Compound & Space group & Case & Method & Remark & Result & measured \\
\hline
NbTa$_2$HfC$_4$ & Pmm2 & - & DFT-r2SCAN & - & ρ(300 K) 28.9 μΩ·cm & - \\
CsO$_4$Br & F$\bar{4}$3m & at the lattice parameters of CsO$_4$Cl & DFT (LDA) & without LO-TO splitting & highest optical phonon frequency at Γ 851 cm-1 & - \\
HfTiCN & P-6m2 & - & PET-MAD-S 1.6 (machine-learned potential) & - & atomic volume 10.9 Å3/atom & - \\
CuGeF$_6$ & P$\bar{1}$ & biaxial ε$_∥$ = -0.5%, (001) plane & DFT-r2SCAN & - & highest spin moment of any atom 0.819 Bohr magnetons; strain energy 0.087 meV per atom; average of the two in-plane principal stresses (tension taken as positive) -0.261 GPa & - \\
HfZrO4 & I-4m2 & at 2.5 GPa & DFT-HSE06 & - & calculated E$_g$ (direct) 5.766 eV & - \\
LaNaSe$_2$ & P$\bar{3}$m1 & - & DFT-r2SCAN & - & ΔH$_f$ -1.97 eV/atom & - \\
InAl2N3 & P-3m1 & +1.6% uniaxial strain along [11-20] & GLLB-SC & - & calculated E$_g$ (direct) 4.232 eV & - \\
SrSc2ZrO6 & P-3m1 & - & DFT-PBEsol & - & incompressibility 150 GPa & - \\
lead antimonate (Pb$_2$Sb$_2$O$_7$) & C2/m & - & DFT-PBEsol & - & mass density 6.346 g/cc; mean NN distance 1.994 angstrom; a-axis length 6.723 angstrom; b lattice parameter 10.52 angstrom; c 5.822 angstrom; ∠(a, c) of the conventional cell 101.8 deg & - \\
LaBi2O4Br & P4/mmm & +1.6% uniaxial strain along [100], other dimensions held & DFT-r2SCAN & - & strain energy 2.285 meV per atom; uniaxial tensile stress (negative in compression) 2.442 GPa & - \\
HfZr3Ni2 & P4mm & - & PET-OMat-S (machine-learned potential) & - & ΔH$_f$ -0.28 eV/atom & - \\
Hf2TaCN & R3m & on the lattice of Hf2ZrCN & DFT-PBEsol & - & ρ$_{0λ}$ along c 18.66 10⁻¹⁶ Ω m² & - \\
RhLaH$_6$ & R$\bar{3}$m & - & DFT-PBEsol & - & incompressibility 72 GPa & - \\
CuIn3Sb2S2 & P-4m2 & - & SevenNet-l3i5 (machine-learned potential) & - & ΔH$_f$ -0.25 eV/atom & - \\
AuCuSc$_{10}$ & I4/mmm & - & DFT-r2SCAN & doubtful: two programs disagree under PBEsol & net magnetization 0.70 Bohr magnetons per atom & - \\
thorium nitride chloride (ThNCl) & P4/nmm & - & DFT-HSE06 & - & calculated E$_{gap}$ 3.65 eV & band gap = 3.79 eV (UV-vis diffuse reflectance) \\
As2SSe2 & R-3m & - & r²SCAN+D3(BJ) & - & harmonic mean of the directional hole effective masses 0.449 m₀ & - \\
Al$_3$PdMg$_3$Ge$_2$ & P$\bar{6}$2m & - & DFT (LDA) & - & calculated E$_{gap}$ 0.00 eV & - \\
WCr5 & Cmmm & - & DFT-PBEsol & doubtful: it relaxed to a cell whose proportions differ from the given one's by over 8% & N(E) within ~0.4 eV of E$_F$ 0.743 states/eV per atom; degree of spin polarisation around E$_F$ -2.05 %; highest spin moment of any atom 0.354 Bohr magnetons & - \\
tetradymite-type Sb$_2$SeTe$_2$ & R$\bar{3}$m & +2.25% [1$\bar{1}$00]/[0001] shear strain & sX-LDA & doubtful: the gap is so narrow that the bands may be crossed or inverted & calculated E$_g$ (direct) 0.035 eV & unstrained Sb2SeTe2 (R-3m): band gap = 0.34 eV (296 K, optical transmission) \\
Zn$_3$Mg$_2$Se$_4$Te & R3m & - & vdW-DF-cx & doubtful: it includes the strain energy of another functional's geometry & ΔH$_f$ -0.77 eV/atom & - \\
B$_3$P$_2$Sb & P3m1 & biaxial ε$_∥$ = +0.5%, (0001) plane & DFT-HSE06 & - & calculated E$_g$ (direct) 2.314 eV; strain energy 0.740 meV per atom; average of the two in-plane principal stresses (tension taken as positive) 1.831 GPa & - \\
AgSrBaGe & R3m & - & optB88-vdW & - & N(E) within ~0.2 eV of E$_F$ 0.920 states/eV per atom; average Fermi velocity 2.307 10⁵ m/s & - \\
VNa$_2$KO$_4$ & I$\bar{4}$2m & - & DFT-PBEsol & - & atomic volume 15.0 Å3/atom & - \\
AgPdSr$_2$P$_2$ & P$\bar{6}$m2 & - & DFT-HSE06 & doubtful: it includes the strain energy of another functional's geometry & ΔH$_f$ -0.96 eV/atom & - \\
B$_5$AlAs$_2$Sb$_4$ & P3m1 & - & MACE-MPA-0 (machine-learned potential) & - & atomic volume 18.3 Å3/atom & - \\
Pt & Fm-3m & +3% uniaxial strain along [111], other dimensions held & MEAM (force field) & - & strain energy 14.74 meV per atom; uniaxial tensile stress (negative in compression) 9.874 GPa & - \\
Ag$_4$HfMg & Cmmm & 6 GPa & WC & - & N(E) within ~0.2 eV of E$_F$ 0.392 states/eV per atom & - \\
SnNaKF$_6$ & P312 & - & r²SCAN+SOC & - & atomic volume 17.3 Å3/atom & SnNaKF6 (Pna21): volume = 15.98 Å³/atom (diffraction) \\
ScPdGa & P-6m2 & - & DFT-PBEsol & - & Θ$_D$ (elastic) 315.6 K & - \\
Nb2Mo2V3CrC4 & I4mm & - & TPSS & doubtful: it includes the strain energy of another functional's geometry & ΔH$_{mix}$ relative to NbMoCr$_2$C$_2$ (P4mm) and NbMoV$_2$C$_2$ (P4mm) -14.04 meV per atom & - \\
Sn$_2$SrBr$_5$Cl & Cm & at the lattice parameters of SrPb$_2$Br$_5$Cl & DFT-r2SCAN & - & mean NN distance 2.909 angstrom; average nearest-neighbor distance at the 7-coordinate Sn site 3.119 angstrom & - \\